Simulation summary

low quartz (silica)
functional: PET-MAD-S 1.6+D3(BJ) (machine-learned potential)
cell volume per atom: 12.4 A^3/atom
experiment: volume = 12.56 Å³/atom (298 K, diffraction)

cubic carbon (Fd-3m, #227)
functional: PBE+SOC
cell volume per atom: 5.8 A^3/atom
experiment: volume = 5.67 Å³/atom (313 K, diffraction)

hexagonal CdZn2S3 (P63mc, #186)
functional: PET-OMat-S (machine-learned potential)
cell volume per atom: 22.1 A^3/atom

rhombohedral MgZnO2 (R-3m, #166)
functional: PBEsol
ε_s: 16.2

AgLi7O4 (R-3m)
functional: PBEsol
lowest ω_opt(Γ) (< 0 if imaginary): -108.4 1/cm
direction-averaged optical dielectric constant: 3.642
long-wavelength index of refraction (isotropic average): 1.909
n_e − n_o: 0.049

trigonal MgZn3O4 (P3m1, #156), (0001) plane strained biaxially by -1.6%
functional: r2SCAN
ε_zz (z normal to the (0001) plane): 1.588 %

rubidium-intercalated graphite (RbC8)
functional: r2SCAN
cell volume per atom: 13.3 A^3/atom

tetragonal calcium zirconate (P4mm, #99)
functional: PBEsol
lowest ω_opt(Γ) (< 0 if imaginary): 69.81 1/cm
direction-averaged optical dielectric constant: 4.329
long-wavelength index of refraction (isotropic average): 2.081
n_e − n_o: -0.043
experiment: CaZrO3 (orthorhombic perovskite, Pnma): refractive index = 2.05 (at 589 nm, least principal value)

orthorhombic Ba3ZrTi2O9 (Amm2, #38), (001) plane strained biaxially by +2%
functional: r2SCAN+D3(BJ)-ATM
cell volume per atom: 13.8 A^3/atom

Hf3CN2 (Cmcm)
functional: PET-OMat-S (machine-learned potential)
arithmetic mean of the Voigt and Reuss shear moduli: 161.9 GPa
aggregate Young's modulus Y (VRH): 399.3 GPa
highest Γ-point phonon frequency of the simulation cell: 597.0 1/cm
configurational energy (I4/mmm ordering taken as zero): -2.285 meV per atom
Poisson's ratio (Hill): 0.233
polycrystalline longitudinal sound velocity: 5.912 km s⁻¹

hexagonal scandium nitride (P63/mmc, #194)
functional: MACE-MPA-0+D3(BJ) (machine-learned potential)
bulk modulus B_0: 177 GPa
experiment: ScN (Fm-3m): bulk modulus = 221 GPa (powder, synchrotron XRD in a diamond anvil cell to 53.9 GPa)

InGa3Se3S (P3m1), +1% uniaxial strain along [0001]
functional: PBE+D3(BJ)
remark: doubtful
direction-averaged optical dielectric constant: 7.527

rhombohedral Ho3Bi3V2O14 (R-3m, #166)
functional: r2SCAN
remark: 4f levels left out
calculated E_g sampled on the k-grid (possibly larger than the full-zone gap, set to 0 when less than 0.1 eV): 0.00 eV

TaWN2 (P3m1), -2% uniaxial strain along [0001]
functional: LDA
N(E) within ~0.2 eV of E_F: 0.654 states/eV per atom
⟨v_F⟩: 3.162 10⁵ m/s
strain-induced change in total energy: 4.622 meV per atom
σ_uniaxial (tensile > 0): -6.109 GPa

tetragonal Eu2STe (P4/mmm, #123)
functional: MACE-MPA-0 (machine-learned potential)
single-crystal elastic constant C44: 19.24 GPa
Poisson's ratio (Hill): 0.237
polycrystalline longitudinal sound velocity: 3.504 km s⁻¹
polycrystalline transverse sound velocity: 2.058 km s⁻¹
Debye temperature Θ_D from the average sound velocity: 217.4 K

rhombohedral K2ClBr (R-3m, #166), (0001) plane strained biaxially by -2%
functional: PBEsol
ε_zz (z normal to the (0001) plane): 2.174 %

hexagonal NbW2MoS8 (P-6m2, #187)
functional: r2SCAN
remark: doubtful: it includes the strain energy of another functional's geometry
enthalpy of formation: -0.99 eV atom⁻¹

trigonal WMoAl10 (P312, #149), +0.5% [1-100] uniaxial strain
functional: LDA
N(E) within ~0.4 eV of E_F: 0.196 states/eV per atom

monoclinic SrCaCd4Bi4 (P2/m, #10), (001) plane strained biaxially by +3%
functional: PBEsol
cell volume per atom: 31.8 A^3/atom

orthorhombic HfZrTi2S8 (C222, #21)
functional: PBE0
calculated band-gap energy: 1.19 eV

orthorhombic manganese disulfide (Pnnm, #58)
functional: LDA
remark: not the ground state
magnetic moment per atom: 0.29 Bohr magnetons per atom

trigonal NiZnSn2 (P-3m1, #164)
functional: LDA
Debye temperature Θ_D from the average sound velocity: 301.0 K

W2TiVO8 (Immm), -1.2% biaxial strain in the (001) plane
functional: LDA+U
remark: not the ground state
calculated band-gap energy: 0.00 eV

tetragonal MgSn3O4 (P4mm, #99), pressurized to 0.5 GPa
functional: rev-vdW-DF2
lattice parameter a: 3.865 Å
length of lattice vector c: 9.360 Å
mass density: 5.278 g/cm3
mean nearest-neighbor separation: 2.145 Å
distance from oxygen to the closest atom in its first coordination shell: 1.985 Å
distance from O to its farthest first-shell neighbor: 2.271 Å